First-principles data

| formula | space group | case | measured | theory | remark | result |
|---|---|---|---|---|---|---|
| Au1 Cd1 Li1 Sn1 | F4̄3m, #216 | - | - | GGA-PBEsol | - | lowest q = 0 optical phonon frequency ν_opt (minus sign if imaginary) 88.59 cm-1 |
| N1 Nb1 | Fm3̄m, #225 | at a pressure of 10 GPa | - | rev-vdW-DF2 | - | D(E) averaged from about 0.2 eV below to about 0.2 eV above EF 0.438 states/eV per atom; average band velocity magnitude at EF 8.857 10⁵ m/s |
| rock-salt InAs | Fm3̄m, #225 | - | InAs (F-43m): volume = 27.79 Å³/atom (diffraction) | r²SCAN | - | atomic volume 23.0 A^3/atom |
| Hf1 O4 Si1 | Cmmm, #65 | +1.5% strain along the [001] axis, no transverse cell relaxation | - | r2SCAN+rVV10 | - | calculated smallest valence-to-conduction band gap at the same k-point 2.398 eV |
| rutile TiO₂ | - | - | TiO2 (anatase, I41/amd): hole mass = 0.8 m_e (298 K) | GGA-PBEsol | - | directional harmonic mean hole mass ⟨1/mh*⟩⁻¹ 2.898 m0 |
| Ag1 Co1 | P3̄m1, #164 | - | - | GGA-PBEsol | - | magnetic moment per atom 0.86 μB/atom |
| Mo1 O6 W1 | P4/mmm, #123 | - | - | MACE-MPA-0 (machine-learned potential) | without LO-TO splitting | ω_max(Γ) 832 cm-1 |
| rock-salt ZrN | - | - | volume = 11.99 Å³/atom (diffraction) | r²SCAN | - | atomic volume 12.1 A^3/atom |
| Zn2SSe | R3m | - | - | GLLB-SC | - | calculated smallest valence-to-conduction band gap at the same k-point 2.623 eV |
| C1 Ge1 Sn1 Ta1 | Pmm2, #25 | - | - | optB88-vdW | - | D(E) averaged from about 0.2 eV below to about 0.2 eV above EF 0.605 states/eV per atom; average band velocity magnitude at EF 4.555 10⁵ m/s |
| Cl6 Ta1 Zr1 | Fm3̄m, #225 | - | - | SevenNet-0 (machine-learned potential) | - | lowest q = 0 optical phonon frequency ν_opt (minus sign if imaginary) -83.52 cm-1 |
| Al1 O3 Y1 | R32, #155 | -2% isotropic strain within the (0001) plane | - | r²SCAN | - | calculated band gap Eg 5.23 eV |